Computed values

At the r2SCAN level, MgBeAl₃BO₈ (Pmn2₁, orthorhombic) shows a cell volume per atom of 8.4 Å3/atom.

At the r²SCAN+rVV10 level, RbAlTiO₄ (I4̄, tetragonal) shows a cell volume per atom of 18.1 Å3/atom.

At the r²SCAN+rVV10 level, LaAg₂Sb₂ (Cmcm, orthorhombic) shows a cell volume per atom of 24.5 Å3/atom.

As measured, Ca2SnO4 (Pbam) has a volume of 13.02 Å³/atom (diffraction). According to r2SCAN, dicalcium stannate (Pnma, orthorhombic) has a cell volume per atom of 15.5 Å3/atom.

Measurements on FePt (P4/mmm) find a volume of 13.80 Å³/atom (diffraction). At the r2SCAN level, fct iron platinum shows a cell volume per atom of 13.9 Å3/atom.

At the r2SCAN level, ScPtIn (P6̄2m, hexagonal) shows a cell volume per atom of 19.4 Å3/atom.

As measured, CuAlO2 (R-3m) has a volume of 10.04 Å³/atom (diffraction). At the HSE06 level, β-copper aluminum dioxide shows a cell volume per atom of 11.1 Å3/atom.

At the r2SCAN level, MgTi₅O₁₀ (P2₁/m, monoclinic) shows a cell volume per atom of 11.5 Å3/atom.

According to r2SCAN, InGa₃N₄ (Pmc2₁, orthorhombic) has a cell volume per atom of 12.3 Å3/atom.

According to HSE06, Bi₈In₃IrTa₄O₂₈ (P1, triclinic) has a cell volume per atom of 14.3 Å3/atom.

At the r2SCAN level, WRu₂Ir (P4/mmm, tetragonal) shows a cell volume per atom of 14.2 Å3/atom.

At the r²SCAN+rVV10 level, Ge₆SiTe₇ (R3̄, rhombohedral) shows a cell volume per atom of 28.2 Å3/atom.

According to r2SCAN, BaInI₃ (Pnma, orthorhombic) has a cell volume per atom of 45.0 Å3/atom.

At the r²SCAN+rVV10 level, CsRbNi₁₈In₁₆Sb₄ (R3m, rhombohedral) shows a cell volume per atom of 18.9 Å3/atom.

According to r2SCAN, Sr₁₅W₈PoO₄₀ (P1, triclinic) has a cell volume per atom of 14.0 Å3/atom.

At the r²SCAN+rVV10 level, TlIn7P8 (F-43m) shows a cell volume per atom of 25.7 Å3/atom.

When Ba2CdTe3 (Pnma) is measured, the volume is 37.20 Å³/atom (293 K, diffraction). According to r²SCAN+rVV10, Ba₂CdTe₃ (Pnma, orthorhombic) has a cell volume per atom of 37.4 Å3/atom.

At the r2SCAN level, TlIn₃P₄ (P4̄3m, cubic) shows a cell volume per atom of 26.2 Å3/atom.

At the r²SCAN+rVV10 level, Ga₅AlSb₅As (Pmm2, orthorhombic) shows a cell volume per atom of 27.5 Å3/atom.

At the r2SCAN level, Y2ZnSe4 (Fd-3m) shows a cell volume per atom of 26.9 Å3/atom.

At the r2SCAN level, TaV4W17SnAs (I4mm) shows a cell volume per atom of 16.1 Å3/atom.

At the r2SCAN level, La17CmO24Cl6 (P2/m) shows a cell volume per atom of 19.4 Å3/atom.

At the r2SCAN level, ScInAl₂O₆ (Pna2₁, orthorhombic) shows a cell volume per atom of 11.0 Å3/atom.

According to r2SCAN, Cs2CuSbO4 (P21/m) has a cell volume per atom of 22.8 Å3/atom.

At the HSE06 level, NaBa2AlO4 (P213) shows a cell volume per atom of 17.2 Å3/atom.

Experimentally, Sc2Te3 (Fddd) has a volume of 29.41 Å³/atom (298 K, diffraction). According to r²SCAN+rVV10, scandium sesquitelluride (P2₁/m, monoclinic) has a cell volume per atom of 30.0 Å3/atom.

Experiment gives CoO (Fm-3m) a volume of 9.71 Å³/atom (diffraction). According to r2SCAN, wurtzite CoO (P63mc) has a cell volume per atom of 11.5 Å3/atom.

At the r²SCAN+rVV10 level, Mg₈MoCd₇Sn₁₅BAs₃₂ (P1, triclinic) shows a cell volume per atom of 26.9 Å3/atom.

According to r²SCAN+rVV10, Ba₂NbO₄ (I4/mmm, tetragonal) has a cell volume per atom of 15.9 Å3/atom.

At the r2SCAN level, Ba₈O₇(O₂) (I4/mmm, tetragonal) shows a cell volume per atom of 20.7 Å3/atom.

According to HSE06, Mg₂ZnSeS₂ (Cmc2₁, orthorhombic) has a cell volume per atom of 22.9 Å3/atom.

At the r2SCAN level, CuTiS₂ (R3m, rhombohedral) shows a cell volume per atom of 16.4 Å3/atom.